- GeAs2-type SiP<sub>2</sub>: r2SCAN+rVV10 (remark: without LO-TO splitting) top zone-centre optical mode 540 cm⁻¹ [lab value: SiP2 (Pa-3): highest zone-centre phonon 485 cm⁻¹ (Raman scattering)]
- Mn<sub>3</sub>Co<sub>2</sub>O<sub>8</sub> [Pmn2<sub>1</sub>]: r2SCAN+U (remark: without LO-TO splitting) top zone-centre optical mode 721 cm⁻¹
- In<sub>2</sub>AuAgS<sub>4</sub> [I-42m]: r2SCAN+rVV10 (remark: has imaginary modes; without LO-TO splitting) top zone-centre optical mode 324 cm⁻¹
- Cr<sub>2</sub>Mg<sub>3</sub>O<sub>8</sub> [C222<sub>1</sub>]: r2SCAN+U (remark: without LO-TO splitting) top zone-centre optical mode 877 cm⁻¹
- SnZnSrSe<sub>4</sub> [Ama2]: r2SCAN+rVV10 (remark: without LO-TO splitting) top zone-centre optical mode 270 cm⁻¹
- N<sub>2</sub>H<sub>8</sub>V<sub>3</sub>O<sub>8</sub> [P4bm]: r2SCAN+U+rVV10 (remark: has imaginary modes; without LO-TO splitting) top zone-centre optical mode 3449 cm⁻¹
- IrGeP [Pmn2<sub>1</sub>]: r2SCAN (remark: without LO-TO splitting) top zone-centre optical mode 457 cm⁻¹
- MnTiGeO6 [P42nm, #102]: r2SCAN+U (remark: without LO-TO splitting) top zone-centre optical mode 818 cm⁻¹
- PtSbAs [P2<sub>1</sub>3]: r2SCAN (remark: without LO-TO splitting) top zone-centre optical mode 245 cm⁻¹
- VO<sub>2</sub>F [Cc]: r2SCAN (remark: without LO-TO splitting) top zone-centre optical mode 1047 cm⁻¹
- Mn<sub>4</sub>CaO<sub>6</sub> [P2<sub>1</sub>]: r2SCAN+U (remark: without LO-TO splitting) top zone-centre optical mode 695 cm⁻¹
- Zn<sub>2</sub>CdMgO<sub>4</sub> [I-42m]: r2SCAN (remark: without LO-TO splitting) top zone-centre optical mode 553 cm⁻¹
- Sn<sub>2</sub>CaSrTe<sub>4</sub> [P2/m]: r2SCAN+rVV10 (remark: without LO-TO splitting) top zone-centre optical mode 170 cm⁻¹
- CdYCsTe<sub>3</sub> [Cmcm]: r2SCAN+rVV10 (remark: without LO-TO splitting) top zone-centre optical mode 179 cm⁻¹
- Tm<sub>2</sub>BaO<sub>4</sub> [Pnma]: r2SCAN (remark: without LO-TO splitting) top zone-centre optical mode 586 cm⁻¹
- chalcopyrite-ordered In<sub>0.5</sub>Ga<sub>0.5</sub>As: r2SCAN+rVV10 (remark: without LO-TO splitting) top zone-centre optical mode 262 cm⁻¹
- Zn3P2S8 [P-4n2]: r2SCAN (remark: without LO-TO splitting) top zone-centre optical mode 621 cm⁻¹
- ScCuCaSeS<sub>2</sub> [Cmcm]: r2SCAN (remark: without LO-TO splitting) top zone-centre optical mode 320 cm⁻¹
- ZnLa<sub>2</sub>O<sub>4</sub> [Pnma]: r2SCAN (remark: without LO-TO splitting) top zone-centre optical mode 662 cm⁻¹
- VScCa<sub>2</sub>O<sub>6</sub> [P2<sub>1</sub>/c]: r2SCAN (remark: without LO-TO splitting) top zone-centre optical mode 789 cm⁻¹
- Ca<sub>2</sub>O<sub>5</sub>S [C2/m]: r2SCAN (remark: has imaginary modes; without LO-TO splitting) top zone-centre optical mode 1173 cm⁻¹
- ordered Mg<sub>0.25</sub>Hg<sub>0.75</sub>Te [P-43m]: r2SCAN+rVV10 (remark: without LO-TO splitting) top zone-centre optical mode 249 cm⁻¹
- NiV<sub>2</sub>O<sub>6</sub>·4H<sub>2</sub>O [C2/c]: r2SCAN+U (remark: without LO-TO splitting) top zone-centre optical mode 3631 cm⁻¹
- Sr3TiMo2O9 [C2]: r2SCAN+U (remark: without LO-TO splitting) top zone-centre optical mode 808 cm⁻¹
- Sr2CoSbO6 [C2/m]: r2SCAN+U (remark: without LO-TO splitting) top zone-centre optical mode 761 cm⁻¹
- Be<sub>2</sub>RbP<sub>3</sub>O<sub>10</sub> [C2/c]: r2SCAN (remark: without LO-TO splitting) top zone-centre optical mode 1289 cm⁻¹
- CrPdO<sub>4</sub> [Cmmm]: r2SCAN+U (remark: without LO-TO splitting) top zone-centre optical mode 736 cm⁻¹
- V<sub>3</sub>CsO<sub>8</sub> [P2<sub>1</sub>/m]: r2SCAN (remark: without LO-TO splitting) top zone-centre optical mode 1046 cm⁻¹
- hexagonal delafossite ScCuO<sub>2</sub>: r2SCAN (remark: without LO-TO splitting) top zone-centre optical mode 745 cm⁻¹
- CuB2S4O16 [P-1, #2]: r2SCAN (remark: without LO-TO splitting) top zone-centre optical mode 1381 cm⁻¹
- Ca2BiMnO6 [Cmc21]: r2SCAN+U (remark: without LO-TO splitting) top zone-centre optical mode 808 cm⁻¹
- CuLaS<sub>2</sub> [P2<sub>1</sub>/c]: r2SCAN (remark: without LO-TO splitting) top zone-centre optical mode 300 cm⁻¹